DFT results

Compound & Symmetry & Functional & Volume [Å³ per atom] & observed \\
\hline
Sc2AlIn3N6 & P31m & PET-MAD-S 1.6 (machine-learned potential) & 14.2 & - \\
D022-TiNi$_3$ & - & PBEsol & 11.3 & TiNi3 (P63/mmc): volume 11.67 Å³/atom (diffraction) \\
trigonal InFe$_2$Co$_9$N$_3$ & P$\bar{3}$m1 & MACE-MPA-0 (machine-learned potential) & 10.6 & - \\
MgCd4S3Se2 & R3m & PET-MAD-S 1.6 (machine-learned potential) & 26.1 & - \\
orthorhombic Zr$_3$Hf$_2$TiGeSi$_2$ & Amm2 & PET-MAD-S 1.6 (machine-learned potential) & 19.0 & - \\
BaSr2O3 & Immm & r2SCAN+D4 & 18.4 & - \\
orthorhombic CsKS & Pnma & r2SCAN & 35.1 & - \\
monoclinic ZnSnAsSb & Cc & PET-OMAD-S (machine-learned potential) & 27.8 & - \\
monoclinic HfAu$_5$ & C2/m & r2SCAN & 18.0 & - \\
2H-LiNbS$_2$ & P6$_3$/mmc & r2SCAN & 15.8 & volume 15.49 Å³/atom (diffraction) \\
orthorhombic Sr$_3$Co$_2$RhIr$_3$Ge$_6$ & F222 & r2SCAN & 18.6 & - \\
orthorhombic potassium aurate(III) & Cmcm & r2SCAN+D4 & 18.5 & KAuO2 (Pmmm): volume 15.75 Å³/atom (diffraction) \\
rhombohedral LaHfAs$_2$ & R$\bar{3}$m & PET-OMat-S (machine-learned potential) & 24.0 & - \\
tetragonal Ti$_4$CuGa$_5$ & P4/m & r2SCAN+D3(BJ)-ATM & 14.9 & - \\
cubic Sr$_6$AlInO$_2$ & Fm$\bar{3}$m & PBEsol & 27.1 & - \\
monoclinic SbAsO$_3$ & P2$_1$/c & HSE06+D3 & 16.6 & volume 16.22 Å³/atom (diffraction) \\